DFT results

When orthorhombic perovskite MnLaO3 is calculated with DFT (r2SCAN), the computed Eg is 0.00 eV. When it is measured, the band gap is 1.1 eV (approximate, p-type).

We ran DFT (r2SCAN) on MoReSe4 (P-6m2) (at 3 GPa) and found that its computed Eg is 0.00 eV.

When Cd4Zn2SeTe5 (Pmm2) (+2.4% biaxial strain in the (010) plane) is calculated with PBE0@PBE, the computed Eg is 1.84 eV.

We ran DFT (r2SCAN) on Al2Ta3Zr3C4 (P3m1) (on the lattice of Ti3Ta3Al2C4) and found that its computed Eg is 0.00 eV.

When PbSiO3 (Pm-3m) is calculated with hybrid DFT (HSE06), the computed Eg is 2.84 eV.

We ran PBE0@PBE on In2GaAlO6 (P-6m2) (-2.25% biaxial strain in the (0001) plane, other dimensions held) and found that its computed Eg is 4.26 eV.

When ordered Ga0.5Al0.5Sb (Pm) (-0.8% uniaxial strain along [010]) is calculated with HSE06@PBE, the computed Eg is 1.15 eV.

We ran DFT (LDA) on ordered Hg0.5Zn0.5S (R3m) (+3% biaxial strain in the (0001) plane, other dimensions held) and found that its computed Eg is 0.37 eV.

When MnP-type PdGe (Pnma) (+1% biaxial strain in the (010) plane) is calculated with DFT-PBE, the computed Eg is 0.00 eV.

When rock-salt LiCl (Fm-3m) (+3% biaxial strain in the (110) plane) is calculated with B3LYP+D3(BJ), the computed Eg is 7.98 eV. When unstrained LiCl (Fm-3m) is measured, the band gap is 9.4 eV.

When PbGeTi2O6 (P4/mmm) (at 20 GPa) is calculated with DFT-PBEsol, the computed Eg is 1.64 eV.

We ran PBE0@PBE on zircon (ZrSiO4) (-1.5% uniaxial strain along [110]) and found that its computed Eg is 7.50 eV. Measurements on unstrained ZrSiO4 (body-centred tetragonal, I41/amd) find a band gap of 6.5 eV (approximate).

We ran HSE06@PBE on SnSi2Ge3 (Imm2) and found that its computed Eg is 0.78 eV.

When SnZrPbBaO6 (Pmm2) is calculated with HSEsol, the computed Eg is 4.45 eV.

When Pt3Ti2Se10 (P-3m1) (+2.4% biaxial strain in the (0001) plane, other dimensions held) is calculated with GFN1-xTB (tight binding), the computed Eg is 0.00 eV.

When PbSiP2 (R3m) (+1.6% biaxial strain in the (0001) plane, other dimensions held) is calculated with hybrid DFT (HSE06), the computed Eg is 1.00 eV.

When antifluorite Mg2Ge (Fm-3m) (at 1 GPa) is calculated with r²SCAN+rVV10, the computed Eg is 0.38 eV. When Mg2Ge (antifluorite, Fm-3m) at ambient pressure is measured, the band gap is 0.54 eV (298 K, indirect).

When Ta4C5 (I4/m) (+1% biaxial strain in the (001) plane) is calculated with DFT (LDA), the computed Eg is 0.00 eV.

We ran GW (G0W0 from PBE) on PdYSb (F-43m) (on the lattice of YNiSb) and found that its computed Eg is 0.58 eV.

We ran PBE0@PBE on In3Al2Sb5 (Imm2) and found that its computed Eg is 1.42 eV.

When rock-salt CdS (started as rocksalt) is calculated with rSCAN, the computed Eg is 0.57 eV. As measured, CdS (phase not stated) has a band gap of 2.4 eV (bulk crystal).

When ordered W0.75Mo0.25S2 (P-6m2) is calculated with HSE03, the computed Eg is 1.22 eV. As measured, W0.75Mo0.25S2 (alloy, P63/mmc) has a band gap of 2.27 eV (1 layer, 300 K, scanning tunnelling spectroscopy).

We ran PBE0@PBE on Zn2In2O5 (P63/mmc) (+2% biaxial strain in the (0001) plane) and found that its computed Eg is 3.02 eV. As measured, Zn2In2O5 (phase not stated) has a band gap of 2.9 eV (3.6e+20 carriers per cm³).

When Nb3TaAs2P2 (Cm) (+1% biaxial strain in the (001) plane) is calculated with revPBE, the computed Eg is 0.00 eV.

We ran DFT (r2SCAN) on GaSb (P4/mmm) (at 6 GPa) and found that its computed Eg is 0.00 eV. Measurements on GaSb (zinc blende, F-43m) at ambient pressure find a band gap of 0.73 eV (300 K, direct).

When Cr3MnLi2O8 (P6_3mc) (on the lattice of Li2MnV3O8) is calculated with DFT-PBEsol, the computed Eg is 0.00 eV.

When MoW2Si6 (C222) (+1.5% biaxial strain in the (001) plane, other dimensions held) is calculated with DFT (r2SCAN), the computed Eg is 0.00 eV.

We ran DFT-PBE on Sn2CSiO8 (C2) (+3% biaxial strain in the (100) plane) and found that its computed Eg is 2.42 eV.

When O3-NaCoO2 (R-3m) is calculated with GW (G0W0 from PBE), the computed Eg is 1.71 eV.

When a nanosheet of SnHfSSe3 is calculated with hybrid DFT (HSE06) (remark: doubtful: the run may have ended in a false, metastable or unconverged electronic or spin state), the computed Eg is 0.00 eV.

When PtNiGeSi (P21) (+2% biaxial strain in the (100) plane) is calculated with DFT-PBE, the computed Eg is 0.00 eV.

We ran DFT-PBEsol on ZnHgTe2 (P-4m2) (+1.5% biaxial strain in the (001) plane, other dimensions held) and found that its computed Eg is 0.00 eV.